crystal  space group  case  experiment  method  result
KLaTi2O6  Pmm2  -  -  PBEsol  lattice parameter a 3.886 Å; b 7.803 Å; cell length c 3.889 Å
Lu2Si2O7  C2/m  -  optical gap = 7.15 eV (10 K, exciton peak in synchrotron VUV luminescence excitation)  BLYP  calculated smallest valence-to-conduction band gap at the same k-point 4.753 eV
wurtzite cadmium selenide  No. 186  (10-10) surface, film 7.6 angstroms in thickness  CdSe (hexagonal, P63mc): electron affinity = 4.95 eV  LDA  electron affinity χ 4.75 eV
VO2  -  (100) film, about 11 Å thick  -  r2SCAN  electronic density of states near the Fermi level (within about 0.2 eV) 0.618 states/eV per atom